Calculations on Ti4Mo3Zn [#123] with DFT (r2SCAN) yield a signed distance to the hull of all other phases (positive above) of 66 meV atom⁻¹ and a total DOS at the Fermi energy of 1.33 per eV per atom.
Calculations on CsFeP2O7 [#14] with r2SCAN+U yield a total magnetic moment per atom of 0.00 μB per atom.
Calculations on BaBr2 [#85] with r2SCAN+rVV10 yield a total magnetic moment per atom of 0.00 μB per atom.
Calculations on MoO2Br2 [#9] with r2SCAN+rVV10 yield a lowest optical phonon frequency of 50 1/cm and a highest Γ-point phonon frequency including LO–TO splitting of 944 1/cm.
Calculations on Li4CdP2 [#115] with r2SCAN+rVV10 yield a crystal density of 3.11 g/cc and a cohesive energy of 2.66 eV per atom.
With r2SCAN+U, we obtain for perovskite FeTiO3 a total magnetic moment per atom of 0.00 μB per atom.
Measurements on BiBO3 (P21/c) find a volume of 13.07 Å³/atom (diffraction). With hybrid DFT (HSE06), we obtain for BiBO3 [R3] an average volume per atom of 13.7 Å³/atom.
Calculations on Ti2TaO [#166] (temperature: 300) with PET-OMAD, anharmonic (SCPH), static frequency at 300 K, on a structure that the potential relaxed and DFT didn't yield a static frequency of the lowest Γ-point optical phonon at 300 K from SCPH with a machine-learned potential of 84 1/cm.
With DFT (PBE), we obtain for Pb2InSnTe4 [#166] a crystal density of 7.15 g/cc, a signed distance to the hull of all other phases (positive above) of 36 meV atom⁻¹, a cohesive energy of 2.96 eV per atom and a total DOS at the Fermi energy of 0.45 per eV per atom.
Calculations on MgAgSb [I-4c2] with DFT (r2SCAN) yield a total magnetic moment per atom of 0.00 μB per atom.
With DFT (r2SCAN), we obtain for Ra2TiO4 [#12] (temperature: 300) a lattice thermal conductivity along the most conductive direction at 300 K (BTE, r2SCAN) of 1.57 W m⁻¹ K⁻¹, a 300 K lattice thermal conductivity (LTC) in the lowest-κ direction from r2SCAN Boltzmann transport calculations of 1.15 W m⁻¹ K⁻¹, a ratio of maximum to minimum directional lattice thermal conductivity at 300 K from the Boltzmann transport equation with the r2SCAN functional of 1.36, an isotropic average of the lattice thermal conductivity tensor at 300 K without isotopic disorder (phonon Boltzmann equation, r2SCAN meta-GGA) of 1.31 W m⁻¹ K⁻¹, a mean phonon Γ/ω (r2SCAN, 300 K) of 4.9 % and a relative coherence contribution to the lattice thermal conductivity at 300 K (r2SCAN) of 20 %.
With DFT (r2SCAN), we obtain for RbAlH4 [#216] an average volume per atom of 22.3 Å³/atom.
Calculations on Ca5Al2Sb6 [#55] with r2SCAN, of the electrons alone, at long wavelengths yield an index of refraction of 3.417 and a birefringence magnitude of 0.325.
Calculations on RbInO2 [#166] (carriers: electrons) with full matrix elements in PBEsol, on HSE06's bands yield a full-matrix-element electron mobility of 160 cm²/(V s).
Calculations on Li3PO2S2 [#14] with DFT (r2SCAN) yield an average volume per atom of 13.9 Å³/atom.
With DFT (PBE), we obtain for Li2YBiS4 [#166] a crystal density of 4.33 g/cc, a signed distance to the hull of all other phases (positive above) of 1 meV atom⁻¹ and a cohesive energy of 4.09 eV per atom.
Calculations on YSI [#59] with r2SCAN+rVV10 yield a m*_DOS,e of 2.46 m0, a minimum directional electron effective mass of 0.99 m0, an electron effective mass in the heaviest direction of 2.70 m0, an energy separation to the next conduction band at the CBM of 0.19 eV, a density of states effective mass of holes mdh of 1.81 m0 and a mh* along the lightest direction of 0.74 m0.
Calculations on Sr5Ca4C9S3 [#4] with BEEF-vdW yield a total magnetic moment per atom of 0.00 μB per atom.
Calculations on ThCoBi [#216] (temperature: 300) with Boltzmann equation in PET-MAD, on a structure that the potential relaxed and DFT didn't yield an average κL at 300 K (MLIP, BTE) of 7.14 W m⁻¹ K⁻¹, a MLIP-BTE lattice thermal conductivity κL in the best-conducting direction at 300 K of 7.14 W m⁻¹ K⁻¹, a lowest principal lattice thermal conductivity (LTC) at 300 K from a phonon BTE calculation with a machine learning potential (MLP) of 7.14 W m⁻¹ K⁻¹, a lattice thermal conductivity anisotropy ratio κ_max/κ_min at 300 K (BTE, machine-learned potential) of 1.00, a directionally averaged lattice thermal conductivity κL of the isotopically pure crystal at 300 K from the phonon BTE with an ML potential of 7.14 W m⁻¹ K⁻¹ and a mean frequency-normalised phonon linewidth at 300 K from MLIP-based Boltzmann transport of 1.9 %.
In experiments on RuSbTe (P21/c), the density is 8.87 g/cm³ (arsenopyrite type, 298 K, X-ray density). Calculations on arsenopyrite-type RuSbTe [#14] with DFT (r2SCAN) yield a crystal density of 8.64 g/cc, a signed distance to the hull of all other phases (positive above) of -37 meV atom⁻¹ and a cohesive energy of 4.08 eV per atom.
Calculations on shandite-type Rh3Pb2Se2 with DFT (PBEsol) yield an electron-phonon-coupling-weighted log-average phonon energy of 10.8 meV, a London penetration depth λL in the clean limit of 84 nm, a clean-limit coherence length of 682 nm and an electron–phonon coupling constant times mean square phonon energy of 98 meV².
In experiments on CeSi (Pnma), the density is 5.67 g/cm³ (X-ray density). With DFT (r2SCAN), we obtain for CeSi [#62] a crystal density of 5.71 g/cc, a cohesive energy of 5.06 eV per atom and a total DOS at the Fermi energy of 1.021 per eV per atom.
With r2SCAN with independent particles and HSE06's gap, at long wavelengths, we obtain for CsCaTaO4 [R-3] (gap: HSE06, wavelength: 589, thickness: 500) an index of refraction n(λ → ∞) at the independent-particle level of 1.70 and an independent-particle birefringence Δn in the long-wavelength limit of 0.028.
Calculations on SrCaPb2Te4 [#123] with DFT (r2SCAN) yield a thermal pressure coefficient at 300 K (r2SCAN) of 2.55 MPa/K.
Calculations on (NF3)(BrF5) [#11] with hybrid DFT (HSE06) yield a calculated energy gap of 4.55 eV.
With DFT (r2SCAN), we obtain for Li2WO4-IV [#15] a crystal density of 6.19 g/cc, a signed distance to the hull of all other phases (positive above) of 26 meV atom⁻¹ and a cohesive energy of 5.61 eV per atom.
Calculations on Rb2TeI2Cl4 [#87] with DFT (r2SCAN) yield an electronic contribution to the dielectric constant of 3.80.
Calculations on Na2SrBe2H8 [#166] with r2SCAN+rVV10 yield an average volume per atom of 10.2 Å³/atom.
With DFT (r2SCAN), we obtain for SrNiAsH2 [#194] a resistivity ρ at 300 K of 17.1 uOhm cm.
Calculations on Li4Ba3Bi4 [Immm] with anisotropic Eliashberg theory in PBEsol yield a Tc obtained by solving the anisotropic Eliashberg equations of 0.0 K.
With DFT (r2SCAN), we obtain for TaBeB [#47] a crystal density of 11.22 g/cc, a signed distance to the hull of all other phases (positive above) of 56 meV atom⁻¹, a cohesive energy of 6.65 eV per atom and a total DOS at the Fermi energy of 0.08 per eV per atom.
Calculations on RbTiF5 [#12] with DFT (r2SCAN) yield a static dielectric constant of 17.3.